Simulation summary

formula; symmetry; experimental value; theory; remark; result
YHBr₂; R3m; -; r2SCAN+rVV10; -; "Y 4d PDOS per atom integrated over occupied states 1.9; H 1s PDOS per atom integrated over occupied states 1.2; VBM-referenced center of mass of the occupied H 1s partial DOS -2.30 eV; Br 4p PDOS per atom integrated over occupied states 5.3; VBM-referenced center of mass of the occupied Br 4p partial DOS -2.11 eV"
Li3LaPu2S6; C2/m; -; DFT (r2SCAN); -; magnetic moment 0.0 μ_B/atom
Sr₃Sc₂Se₆O₁₈; R-3c; -; DFT (r2SCAN); -; "rate of change of the band gap with pressure -21.2 meV/GPa; calculated bandgap volume deformation potential αV 0.95 eV; calculated aV (lowest direct gap) 0.62 eV; incompressibility K 44.9 GPa"
AlAu₄Y₂; R-3m; -; DFT (r2SCAN); -; "interband part of Im ε(ω) at a photon energy of 3 eV 9.5; interband part of Im ε(ω) at a photon energy of 5 eV 7.9"
AlNiFeTi; F-43m; -; DFT (r2SCAN); -; "minimum Fe–Al interatomic distance 2.53 angstrom; minimum Ti–Fe interatomic distance 2.53 angstrom; minimum Ti–Ni interatomic distance 2.53 angstrom"
PmAsO₄; I4₁/amd; -; DFT (r2SCAN); -; "principal component of the electric field gradient at the arsenic site -3.57 ×10²¹ V/m²; ηQ(As) 0.00; absolute value of the nuclear quadrupole coupling constant of arsenic 26.9 MHz; frequency of the uppermost As NQR line 13.4 MHz; principal component of the electric field gradient at the oxygen site 12.7 ×10²¹ V/m²; ηQ(O) 0.07"
Y₂TbRb₃Te₆; C2/m; -; r2SCAN+rVV10; -; "electron effective mass me* along the a direction 0.43 m_e; effective mass of electrons along the crystallographic b axis 0.43 m_e; electron effective mass perpendicular to the ab plane 0.72 m_e"
Rh₅HfY₂B₂; P4/mbm; -; DFT (r2SCAN); -; mean atomic volume 15 Å³ per atom
Ir₂Rh₃Mn₂; C2/m; -; DFT (r2SCAN); -; ρλ along the worst axis 19.2 ×10⁻¹⁶ Ω m²
Zn₂Co₃V; Cmmm; -; DFT (r2SCAN); -; "d ln μ/d ln V of the magnetic moment μ 2.18; incompressibility K 164 GPa"
V₂NbAg₂S₆; P-1; -; DFT (r2SCAN); -; "E above hull 50 meV per atom; cohesive energy 4.46 eV atom⁻¹; mass per unit volume 4.60 g/cm^3"
C₆H₆FeN₃O₂S; P-1; volume 11.46 Å³/atom (273 K, diffraction); r2SCAN+rVV10; -; mean atomic volume 11 Å³ per atom
Cr₄InMnS₈; F-43m; -; DFT (r2SCAN); -; "d ln μ/d ln V of the magnetic moment μ 0.53; incompressibility K 82.8 GPa"
La6NiIn2; P-62m; -; DFT (r2SCAN); -; electronic DOS at the Fermi energy 0.80 per eV per atom
FeCo7; Fm-3m; -; DFT (r2SCAN); metallic, and in good metals electrons carry most of the heat; "ratio of bulk modulus to shear modulus 2.24; longitudinal elastic wave velocity (vl) 6.08 km/s; S-wave velocity VS 3.21 km/s; mean sound speed 3.59 km/s; θD 482 K; κ_min 1.4 W/(m K)"
Zr3InN; C2/m; -; DFT (r2SCAN); -; mean atomic volume 19 Å³ per atom